Computed values

According to DFT (r2SCAN), BaPd(CN)4 (space group P4/mmm, tetragonal) has a volume of 21.5 Å³ per atom. According to r²SCAN+rVV10, Bi2GaTe3Cl3 (space group P-3, trigonal) (spin-unpolarized) has a density of 5.92 g/cm³ and a cohesive energy of 2.88 eV/atom. According to DFT (r2SCAN), Ba2FeRuO6 (space group P63mc, hexagonal) has a net magnetic moment of 0.20 μB per atom. At the DFT (PBE) level, La3Pt4In4 (space group Immm) shows a density of 10.52 g/cm³, a cohesive energy of 4.91 eV/atom and a states at Fermi level of 0.52 per eV per atom. According to r²SCAN+rVV10, CsCdAuS2 (space group Cccm, orthorhombic) has a density of 6.07 g/cm³, an energy above competing phases of -25 meV/atom and a cohesive energy of 3.29 eV/atom. According to hybrid DFT (HSE06), rubidium zinc bromide (space group P21/m, monoclinic) has a calculated band gap of 4.92 eV. At the hybrid DFT (HSE06) level, Li2ZnGeO4 (space group Pc) shows a calculated band gap of 5.09 eV. At the r²SCAN+rVV10 level, NaSrSb (space group P-62m) shows a calculated band gap of 1.41 eV. At the DFT (r2SCAN) level, Ba8LaFe (space group P-3m1) shows a volume of 59.0 Å³ per atom. According to DFT (PBE), Cs6RbPdTe2 (space group P-1, triclinic) has a calculated least direct gap of 0.10 eV. At the r²SCAN+U level, CsMnVO4 (space group F-43m) shows a lesser of the donor's d share of the valence edge and the acceptor's d share of the conduction edge of 53 %. At the DFT (r2SCAN) level, KPtPb (space group P213) shows a volume of 32.7 Å³ per atom. According to DFT (r2SCAN), Ba8CuS (space group P-3m1, trigonal) has a density of 3.66 g/cm³, a cohesive energy of 2.77 eV/atom and a states at Fermi level of 0.96 per eV per atom. At the hybrid DFT (HSE06) level, Cs2La3Bi3F20 (space group Fmm2, orthorhombic) shows a calculated band gap of 6.54 eV. At the DFT (r2SCAN) level, BaFe2S3 (space group Cmcm, orthorhombic) shows a density of 4.23 g/cm³ and a cohesive energy of 4.61 eV/atom. According to r²SCAN+U, Ti7F27 (space group R-3) (remark: the magnetic order is undecided) has a largest atomic moment of 0.71 μB and a magnetisation of 0.03 T. At the DFT (r2SCAN) level, Ba2AsO (space group C2/m, monoclinic) shows a net magnetic moment of 0.00 μB per atom. According to r²SCAN+rVV10, TlLaTe4 (space group P4/nbm, tetragonal) has a formation energy of -0.91 eV per atom. At the r²SCAN+rVV10 level, Li3Y2AsP2 (space group R-3m, rhombohedral) shows a net magnetic moment of 0.00 μB per atom. According to the RPA on the volume (on PBEsol's orbitals), Ba2BiAt (space group P63/mmc) has a volume by the RPA of 47.04 Å³ per atom. According to DFT (r2SCAN), RbTlF3 (space group Fm-3m, cubic) has a volume of 21.3 Å³ per atom. When SrCO3 (strontianite, Pnma) is measured, the density is 3.72 g/cm³ (298 K). At the hybrid DFT (HSE06) level, strontium carbonate (space group R3m, rhombohedral) shows a calculated least direct gap of 6.47 eV, a density of 3.74 g/cm³ and an energy above competing phases of 36 meV/atom. At the DFT (PBE) level, TaW2B4 (space group Immm) shows a net magnetic moment of 0.00 μB per atom. According to PBEsol+DMFT at 600 K, NbV2O6 (space group P-31m, trigonal) (double counting: following, kelvin: 600) has a magnetic ions' share of the states at the poorer edge of the gap by DMFT, taken as 0 if there is no gap or a wide band sets it of 0.0 %. According to DFT (r2SCAN), Cs5Sr2F9 (space group C2/m, monoclinic) has a density of 4.29 g/cm³. According to DFT (r2SCAN), Ti3Fe3BeGe2 (space group P-62m, hexagonal) has a formation energy of -0.42 eV per atom. According to DFT (PBE), Nb2IrB2 (space group Immm, orthorhombic) has a calculated band gap of 0.00 eV. According to r²SCAN+U, CrBrF2 (space group I41/amd, tetragonal) has a largest altermagnetic splitting of 0.29 eV, a mean altermagnetic splitting of 0.040 eV and a lead of the best altermagnetic order over the best other of 21.1 meV per magnetic atom. Experimentally, PbZrF6 (Cmme) has a density of 5.9 g/cm³. According to PBE0, lead hexafluorozirconate (space group Cmme, orthorhombic) has a calculated least direct gap of 7.23 eV, a calculated band gap with spin-orbit coupling of 6.70 eV, a density of 5.99 g/cm³ and an energy above competing phases of -17 meV/atom. At the DFT (r2SCAN) level, Ba2ZrReO6 (space group I4/mcm, tetragonal) shows a volume of 14.0 Å³ per atom. At the DFT (r2SCAN) level, Pd3Ge (space group Pnma, orthorhombic) shows a formation energy of -0.44 eV per atom. As measured, ZnAl2S4 (Fd-3m) has a volume of 17.88 Å³/atom (diffraction). According to r²SCANh, spinel zinc aluminum sulfide has a volume of 17.9 Å³ per atom.